DFT results

With PBE, we obtain for B1 zinc(II) oxide an incompressibility of 166 GPa. Experiment gives it a bulk modulus of 194 GPa (powder, 300 K, high-pressure X-ray diffraction).
Calculations on a sheet of MoSeTe (P-3m1) (4 layers) with r2SCAN+D3(BJ) yield an avg. NN distance r$_{NN}$ of 2.598 angstrom, a thickness between the outermost atoms of 24.04 angstrom and a mean interlayer distance of 6.886 angstrom.
Calculations on the (110) surface of AgGaTe2 (I-42d) (8.9 Å film) with SevenNet-l3i5 (machine-learned potential) yield an E$_{surf}$ of 0.22 J m-2.
With LDA, we obtain for the (11-20) facet of rhombohedral potassium zinc phosphide (K$_{4}$ZnP$_{2}$) (R-3m) (thickness t = 8.5 Å) a theoretical lowest direct bandgap of 0.182 eV.
Calculations on Al$_{3}$Ga$_{2}$InP$_{6}$ (P1) with GFN1-xTB (tight binding) yield a volume of 22.5 Å^3/atom.
With PBEsol, we obtain for Zn$_{3}$Ge (I4/mmm) an electronic density of states near the Fermi level (within about 0.2 eV) of 0.339 states/eV per atom and an average Fermi velocity of 12.55 10⁵ m/s.
With PBE, we obtain for a (10-10) slab of ordered Sc$_{0.5}$Al$_{0.5}$N (R-3m) (5.2 Å thick layer) an electron work function of 3.74 eV.
Calculations on the (001) surface of tetragonal LaC2 (I4/mmm) (16.3 Å film) with WC (remark: doubtful: it includes the strain energy of another functional's geometry) yield an E$_{surf}$ of 0.93 J m-2.
Calculations on boron substituting for zinc (site 2 of 6) in Zn$_{6}$S$_{5}$Se (P3m1) (1 out of 18) with PBE yield a substitution energy E$_{sub}$ of 3.39 eV.
Calculations on a (110) slab of TiHfGe$_{2}$Si$_{2}$ (F222) (8.6 Å thick layer) with PBE (remark: doubtful: it includes the strain energy of another functional's geometry) yield an E$_{surf}$ of 1.90 J m-2.
Calculations on VNbN$_{2}$ (Pmm2) with PBEsol yield an electronic density of states near the Fermi level (within about 0.4 eV) of 0.176 states/eV per atom.
Calculations on a (100) slab of ZrCs$_{2}$PAs (Immm) (10.3 Å thick layer) with PET-OMat-S (machine-learned potential) yield an E$_{surf}$ of 0.21 J m-2.
With PBE, we obtain for a (010) slab of ordered Mg$_{0.6}$Cd$_{0.4}$O (Immm) (4.4 Å thick layer) a theoretical lowest direct bandgap of 1.748 eV.
With PBE, we obtain for Sr4TeSe3 (Pm-3m) a harmonic mean of the directional hole effective masses of 0.373 m₀, a G$_{VRH}$ of 26.11 GPa, a Young's modulus (Voigt–Reuss–Hill average) of 64.08 GPa, a highest zone-center phonon frequency of the computed cell of 157.7 cm-1, a Poisson's ratio (Hill) of 0.227 and a polycrystalline longitudinal sound velocity of 4.074 km s⁻¹.
With r²SCAN, we obtain for a neutral S vacancy (next to 1 Mo and 2 Re) in a sheet of NbMoReS6 (27-atom cell) a thickness between the outermost atoms of 3.213 angstrom, an average nearest-neighbor outward relaxation at the defect site of -0.013 angstrom and a greatest distance moved by any host atom of 0.089 angstrom.
Calculations on Ir$_{2}$WMoO$_{8}$ (P-1) with PBE yield an electronic density of states near the Fermi level (within about 0.4 eV) of 0.365 states/eV per atom, a DOS spin polarization near E$_{F}$ of 41.45 % and a largest local spin magnetic moment μ$_{spin}$ of 1.030 μB.
Calculations on a (100) slab of θ-aluminium oxide (5.8 Å thick layer) with r²SCAN yield a theoretical energy gap of 5.17 eV. Experiment gives bulk Al2O3 (θ, C2/m) a band gap of 7.4 eV.
With PBEsol, we obtain for arsenic substituting for sulfur (site 2 of 4) in 8H-zinc(II) sulfide (1 out of 24) a lattice parameter a of 3.783 angstrom, a c lattice constant of 24.88 angstrom, an average bond length at the dopant site (4 nearest neighbors) of 2.381 angstrom and a volume change per atom of 0.628 %.
Calculations on ScInO3 (R3c) with PBEsol (remark: without LO-TO splitting) yield a highest Γ-point phonon frequency of 626 cm-1.
Calculations on a neutral missing silicon atom in ordered Sn$_{0.25}$Si$_{0.75}$C (P-43m) (supercell size: 32 atoms) with HSE06+D3(BJ) yield a theoretical largest gap near E$_{F}$ of 1.512 eV and a theoretical HOMO-LUMO gap of 0.540 eV.
With PBE, we obtain for a (10-10) slab of mercuric selenide (P3$_{2}$21) (12.4 Å thick layer) an E$_{surf}$ of 0.15 J m-2.
With PBEsol, we obtain for the (11-20) surface of BaAgAs (P63/mmc) (4.6 Å film) an E$_{vac}$ − E$_{VBM}$ of 3.45 eV.
With PBEsol, we obtain for TiSi (Cmmm) an electronic density of states near the Fermi level (within about 0.2 eV) of 0.565 states/eV per atom.
With r2SCAN+D3(BJ), we obtain for indium substituting for tin (6-fold site) in tin(IV) nitride (I4$_{1}$/amd) (1 out of 12) a net spin magnetization integrated over the cell of 1 μB and a largest local spin magnetic moment μ$_{spin}$ of 0.106 μB.